Simulation summary

Calculations on FeCo<sub>2</sub>NiB<sub>2</sub> in Cm, No. 8 with PBEsol yield a lattice constant a of 6.931 Å, a lattice constant b of 4.175 Å, a lattice constant c of 4.937 Å, a density of 8.282 g/cm³, a mean distance to the nearest neighbour of 2.101 Å and a β of the conventional cell of 134.5 °. With PBEsol, we obtain for La<sub>2</sub>ZnSiO<sub>6</sub> in P4/mmm, No. 123 a formation energy of -2.86 eV/atom. When NaBiO3 (R-3) at ambient pressure is measured, the volume is 14.30 Å³/atom (diffraction). Calculations on ilmenite sodium bismuthate(V) (at 4.5 GPa) with PBE yield a volume of 14.1 Å³/atom. Calculations on ZrTi<sub>7</sub>N<sub>8</sub> in P2/m, No. 10 (+1.2% uniaxial strain along [001]) with PBEsol yield a density of states within about 0.4 eV of the Fermi level of 0.398 states/eV per atom, an energy relative to the unstrained cell of 1.733 meV/atom and a uniaxial stress, positive in tension of 4.966 GPa. Calculations on KBiTe<sub>2</sub> in R-3m, No. 166 (+1.6% biaxial strain in the (0001) plane, other dimensions held) with PBE yield an energy relative to the unstrained cell of 3.556 meV/atom and a mean in-plane stress, positive in tension of 0.906 GPa. With PBE, we obtain for an atomically thin sheet of Mg<sub>3</sub>CuCl<sub>8</sub> (+1.6% biaxial strain in its plane) a mean distance to the nearest neighbour of 2.471 Å, a height between the outermost atoms of 2.764 Å, a shortest distance from Mg to its first shell of neighbours of 2.499 Å and a longest distance from Mg to its first shell of neighbours of 2.575 Å. Calculations on InSe in I4/mcm (-2% uniaxial strain along [001]) with rev-vdW-DF2 yield a volume of 28.0 Å³/atom. With r2SCAN, we obtain for ferrous selenide (FeSe) in Cmme, No. 67 (at 1 GPa) a magnetic moment of 0.00 μB/atom. With MACE-MPA-0 (machine-learned potential), we obtain for YFeO3 in R-3 a lowest optical phonon at the zone centre (negative if imaginary) of -111.3 cm⁻¹. With GFN1-xTB (tight binding), we obtain for Ga<sub>3</sub>AlAs<sub>4</sub> in Pmm2, No. 25 (-2% biaxial strain in the (100) plane) an energy relative to the unstrained cell of 6.578 meV/atom and a mean in-plane stress, positive in tension of -2.305 GPa. With r2SCAN, we obtain for MnCo<sub>2</sub>Pt<sub>3</sub>Ni<sub>2</sub> in P4mm, No. 99 a magnetic moment of 1.26 μB/atom. With PW91, we obtain for FePt2 in I4/mmm a magnetic moment of 1.20 μB/atom.